DFT results

Within vdW-DF2, TaWMo2Se8 (tantalum tungsten molybdenum selenide) [P3m1, No. 156] (remark: doubtful: it includes the strain energy of another functional's geometry) is found to have an enthalpy of formation of -0.44 eV per atom.
Within DFT (r2SCAN), AgCd2CCl [P4/mmm, No. 123] is found to have an enthalpy of formation of 0.18 eV per atom.
VZr4Ti3Si8 [Pm] was studied in MACE-MPA-0 (machine-learned potential), where its enthalpy of formation equals -0.78 eV per atom.
Within DFT-PBEsol, Ti4PtAl7 [Pmmm] (remark: doubtful: it includes the strain energy of another functional's geometry) is found to have an enthalpy of formation of -0.53 eV per atom.
Within PBE+U, Sr3Ru2NiO9 (strontium ruthenium nickel oxide) [Cmcm, No. 63] is found to have an enthalpy of formation of -2.21 eV per atom.
Al2NP [P-4m2, No. 115] was studied in DFT-PBE, where its enthalpy of formation equals -0.78 eV per atom.
Within PBE+SOC, Al4N3As [Amm2] (remark: doubtful: it includes the strain energy of another functional's geometry) is found to have an enthalpy of formation of -0.88 eV per atom.
Within PBE+U, SrCo2As2O8 [P-1, No. 2] is found to have an enthalpy of formation of -1.97 eV per atom.
K2Ca2AsBi [P4mm, No. 99] was studied in MACE-MPA-0 (machine-learned potential), where its enthalpy of formation equals -0.77 eV per atom.
Within AM05, PbCd2S3 [Cmmm] is found to have an enthalpy of formation of -0.33 eV per atom.
Within DFT-PBE, Ba3PbTa2O9 [P63/mmc] (remark: doubtful: it includes the strain energy of another functional's geometry) is found to have an enthalpy of formation of -2.69 eV per atom.
SrCaCd4Sb4 (strontium calcium cadmium antimonide) [C2/m, No. 12] was studied in DFT-PBEsol, where its enthalpy of formation equals -0.48 eV per atom.
Within PBE+D3(BJ), zirconium ditelluride (ZrTe2) [Cmc21, No. 36] is found to have an enthalpy of formation of -0.87 eV per atom. In experiments on ZrTe2 (P-3m1), the formation enthalpy is -294.1 kJ/mol (powder, 298.15 K, fluorine combustion calorimetry).
Within DFT-PBEsol, GeCSi6 [Cm, No. 8] is found to have an enthalpy of formation of 0.18 eV per atom.
Within rSCAN, tetragonal iron(II) telluride (remark: doubtful: it includes the strain energy of another functional's geometry) is found to have an enthalpy of formation of -0.03 eV per atom.
niobium(V) oxide (Nb2O5) [Pbam, No. 55] was studied in DFT-PBE, where its enthalpy of formation equals -2.67 eV per atom. In the lab, Nb2O5 (phase not stated) shows a formation enthalpy of -463.2 kcal/mol (298 K).
Within DFT (LDA), WReS2Te2 [P-6m2, No. 187] is found to have an enthalpy of formation of -0.21 eV per atom.
yttrium tantalate (YTaO4) [C2/m, No. 12] was studied in DFT (r2SCAN) (remark: doubtful: it includes the strain energy of another functional's geometry), where its enthalpy of formation equals -3.50 eV per atom. Measurements on YTaO4 (M' monoclinic, P2/c) find a formation enthalpy of -2067 kJ/mol (powder, 298 K, oxide melt solution calorimetry with literature oxide enthalpies).
Within DFT-PBEsol, CsLiBi2O6 (cesium lithium bismuth oxide) [R32, No. 155] is found to have an enthalpy of formation of -1.06 eV per atom.
FeB2N3 [R32, No. 155] was studied in rev-vdW-DF2, where its enthalpy of formation equals -0.52 eV per atom.
BaPbTi2O6 (barium lead titanium oxide) [P4mm, No. 99] was studied in DFT-PBE, where its enthalpy of formation equals -2.72 eV per atom.
Within RPBE, Li2ZnO4 (lithium zinc oxide) [I41/amd, No. 141] (remark: doubtful: it includes the strain energy of another functional's geometry) is found to have an enthalpy of formation of -0.38 eV per atom.
Within MACE-MPA-0 (machine-learned potential), MgCu3O4 (magnesium copper oxide) [P-43m, No. 215] is found to have an enthalpy of formation of -1.07 eV per atom.
Within DFT-PBE, RuNiSi (ruthenium nickel silicide) [F-43m, No. 216] is found to have an enthalpy of formation of 0.05 eV per atom.
In2B2N3As [Pmm2, No. 25] was studied in PET-OMat-S (machine-learned potential), where its enthalpy of formation equals 0.09 eV per atom.
MgZnGe2O6 [R3, No. 146] was studied in DFT-PBEsol (remark: doubtful: it includes the strain energy of another functional's geometry), where its enthalpy of formation equals -1.97 eV per atom.
Within PET-MAD-S 1.6 (machine-learned potential), PbHgSeTe [P3m1, No. 156] is found to have an enthalpy of formation of -0.27 eV per atom.
LuSbN2F2 [P-4m2, No. 115] was studied in PET-MAD-S 1.6 (machine-learned potential), where its enthalpy of formation equals -1.73 eV per atom.
GaAl2Sb2As [P3m1, No. 156] was studied in SevenNet-l3i5 (machine-learned potential), where its enthalpy of formation equals -0.22 eV per atom.
Within DFT (LDA), GeSi2N4 [R3m, No. 160] is found to have an enthalpy of formation of -0.99 eV per atom.
PtAuIn4 intermetallic [R-3m, No. 166] was studied in DFT-PBEsol, where its enthalpy of formation equals -0.37 eV per atom.
Within DFT-PBEsol, TaRu2Ag intermetallic [Fm-3m, No. 225] is found to have an enthalpy of formation of 0.14 eV per atom.